According to PBE, Be2MgP2 (P-3m1, No. 164) has an average volume per atom of 14.3 Å3/atom.

At the revPBE level, BaMg4P4Sr (P-3m1, No. 164) (remark: doubtful: it includes the strain energy of another functional's geometry) shows a formation energy of -0.96 eV/atom.

At the PBEsol level, GeSi7 (R3m) shows an average volume per atom of 20.3 Å3/atom.

At the PBE level, MgHgS2 (R3m) shows an incompressibility of 53 GPa.

According to PBEsol, In2N2Sr3Zr3 (P-4m2, No. 115) has a formation energy of -0.61 eV/atom.

At the PBEsol level, Al2InN4Y (P4/mmm, No. 123) (lattice parameters set to ScInAl2N4 values) shows a calculated minimum direct band gap of 0.588 eV.

According to PBE, BLaPt2 (P6_222, No. 180) (under biaxial strain of +4.5% in the (0001) plane) has a DOS near E_F (about ±0.4 eV) of 0.387 states/eV per atom, an E_strained − E_unstrained of 28.20 meV/atom and a half-trace of the in-plane stress tensor (compression negative) of 5.116 GPa.

At the PBEsol level, InRbS2 (I-42d, No. 122) shows an average volume per atom of 29.6 Å3/atom. In experiments on InRbS2 (C2/c), the volume is 29.33 Å³/atom (diffraction).

At the MACE-MPA-0 (machine-learned potential) level, CoGe2Si2Ti (R3m, No. 160) shows an isotropic shear modulus μ (Hill approximation) of 56.70 GPa, a Young's modulus E in the Hill approximation of 146.1 GPa, an elastic stiffness constant C11 of 161.4 GPa, an elastic stiffness constant C12 of 85.44 GPa, an elastic stiffness constant C13 of 80.99 GPa and an elastic stiffness constant C33 of 228.1 GPa.

At the LDA level, AlCu3O6Sc2 (C2/m, No. 12) shows an average volume per atom of 11.3 Å3/atom.

At the rev-vdW-DF2 level, AsB2N (P-3m1, No. 164) shows an average volume per atom of 9.7 Å3/atom.

According to SevenNet-l3i5 (machine-learned potential), GdYTe2 (P-6m2) has an isotropic shear modulus μ (Hill approximation) of 24.65 GPa, a Young's modulus E in the Hill approximation of 64.88 GPa, an elastic stiffness constant C11 of 74.71 GPa, an elastic stiffness constant C12 of 39.75 GPa, an elastic stiffness constant C13 of 50.49 GPa and an elastic stiffness constant C33 of 118.7 GPa.

According to PBEsol, HfMo3N4 (P-3m1) (+6.75% shear strain between [1-100] and [0001]) has a mean nearest-neighbour (NN) spacing of 2.124 angstrom, a minimum first-shell coordination distance d_min of N of 2.099 angstrom and a longest N bond length in the first coordination shell of 2.283 angstrom.

According to PBEsol, CrN2Ta (P-6m2, No. 187) (lattice parameters set to TaVN2 values) has a DOS near E_F (about ±0.2 eV) of 0.604 states/eV per atom, a mean Fermi speed of 2.096 10⁵ m/s, a near-E_F spin polarization of 63.97 % and a maximum local spin moment of 0.695 Bohr magnetons.

At the PBE+D3(BJ) level, ordered AlTe0.5Se0.5 (R3m, No. 160) (shear strain of +0.75% between the [11-20] and [0001] directions) shows an E_strained − E_unstrained of 0.047 meV/atom and a shear stress of 0.065 GPa.

At the PBE level, FeNiSi2 (P2_1, No. 4) (+2% uniaxial deformation along [100]) shows a lattice parameter a of 4.543 angstrom, a lattice parameter b of 4.447 angstrom, a c lattice constant of 4.440 angstrom, a D_calc of 6.321 g/cm3, a mean nearest-neighbour (NN) spacing of 2.310 angstrom and a minimum first-shell coordination distance d_min of Si of 2.291 angstrom.

At the PBEsol level, AlGa3In2N6 (Cm, No. 8) (remark: doubtful) shows a directional harmonic mean hole mass ⟨1/m_h*⟩⁻¹ of 0.408 m_e.

At the GW (G0W0@PBE) level, O8ScTa2Y (P2, No. 3) (under biaxial strain of +1% in the (001) plane) shows a calculated minimum direct band gap of 5.961 eV.

According to PET-OMAD-S (machine-learned potential), ordered Hg0.5Zn0.5Te (R3m, No. 160) (remark: without LO-TO splitting) has a highest Γ-point phonon frequency of 174 cm-1.

According to LDA, GaAl3B2As6 (Cm) (-0.5% biaxial strain in the (001) plane) has an average electron effective mass of 0.21 m_e.

According to SevenNet-l3i5 (machine-learned potential), AlGaIn2Sb4 (Pmm2, No. 25) has an isotropic shear modulus μ (Hill approximation) of 14.83 GPa and a Young's modulus E in the Hill approximation of 39.16 GPa.

According to PBEsol, S2SeZn3 (P3m1, No. 156) (under biaxial strain of -4.5% in the (0001) plane) has an out-of-plane strain ε_⊥ for the (0001) orientation of 3.050 %.

At the PBEsol level, Ti4CN3 (C2/m) (+1.5% biaxial strain in the (001) plane) shows a DOS near E_F (about ±0.2 eV) of 0.365 states/eV per atom, an E_strained − E_unstrained of 8.023 meV/atom and a half-trace of the in-plane stress tensor (compression negative) of 9.029 GPa.

According to LDA, ordered WS1.25Te0.75 (Pm, No. 6) (external pressure of 2 GPa) (remark: doubtful: the gap is so narrow that the bands may be inverted) has a directional harmonic mean hole mass ⟨1/m_h*⟩⁻¹ of 1.231 m_e.